Computed values

LiPrGe [P-62m] by PBEsol => lattice parameter along the a axis 7.105 Å, lattice parameter c 4.370 Å, crystal density 5.749 g cm⁻³, avg. NN distance r_NN 2.849 Å, shortest interatomic distance 2.738 Å [experiment: a = 7.316, c = 4.373 Å (modified Fe2P type)]
orthorhombic Sr2AuGe3 [Fmmm, orthorhombic], neutral V(Sr) center (next to 4 Au and 8 Ge), 24-atom simulation cell, with respect to the elemental phases by PBEsol => E_f 3.25 eV
thortveitite-type calcium pyroarsenate (110), thickness t = 16.6 Å by MACE-MPA-0+D3(BJ) (machine-learned potential) (remark: doubtful: the cells may differ in a second way, such as a distortion that only some of them made, so their differences needn't come from the stated change) => γ_surf 0.76 J/m²
Sc5SiSe4, thin (100)-oriented layer, ~9 Å slab cut parallel to {310} of the cubic parent structure, with Te occupying the outermost Se sites by HSE12s => work function φ 3.28 eV
tetragonal Mg2SSe (110) [I-42d, tetragonal], thickness t = 12.3 Å by HSE06 => valence band maximum below the vacuum level 6.88 eV
orthorhombic ScMnFeCoC [Pmmm, orthorhombic] by PBEsol => net magnetization 0.51 μB/atom
Ti6FeIn2 [P-62m], Zr substituting for Ti (13-fold site), 1 in 18 by r2SCAN => energy of substitution -0.01 eV
orthorhombic TiMo (100) [Pmmn, orthorhombic], thickness t = 11.1 Å by HSE06 => electronic DOS in a window of about ±0.2 eV centered on the Fermi energy 0.859 states/eV per atom
15R-silicon carbide [R3m, rhombohedral], Pt(Si) center (site 4 of 5), 1 out of 35 by PBEsol => energy of substitution 5.13 eV
BaSr, thin (001)-oriented layer, approx. thickness 10 Å, Eu instead of the outermost Sr by HSE06 => computed E_gap 0.00 eV
tetragonal Ta2Se [P4/nmm, tetragonal], 2D form, 3L by HSE06+D3(BJ) => computed E_gap 0.00 eV [experiment: bulk Ta2Se (P4/nmm): band gap = 0 eV (a metal, no gap)]
monoclinic In2GaN3 [Cc, monoclinic], Zn(Ga) center, 1 out of 6 by r2SCAN => lattice parameter along the a axis 10.27 Å, unit-cell parameter b 5.949 Å, lattice parameter c 6.481 Å, ⟨d_NN⟩ (dopant site, 4-fold coordination) 2.033 Å, change in cell volume per atom 0.373 %
tetragonal MgAuCu2 (100) [I4/mmm, tetragonal], thickness t = 5.8 Å by r2SCAN (remark: doubtful: the k-mesh, or the interpolation on it, may be too coarse) => work function φ 4.22 eV
Ag2SiS3 [P21/c], Pt substituting for Ag (4-fold site), 12.5% Pt by r²SCAN+D3(BJ) => computed gap between the highest occupied and lowest unoccupied levels 0.562 eV
orthorhombic Y2Co4GaGe3 [C222, orthorhombic], Sn(Ge) center (4-fold site), 1 out of 9 by HISS => electronic DOS in a window of about ±0.4 eV centered on the Fermi energy 0.417 states/eV per atom
monoclinic SrCa5O6 [C2/m, monoclinic] by r2SCAN => computed E_gap 4.09 eV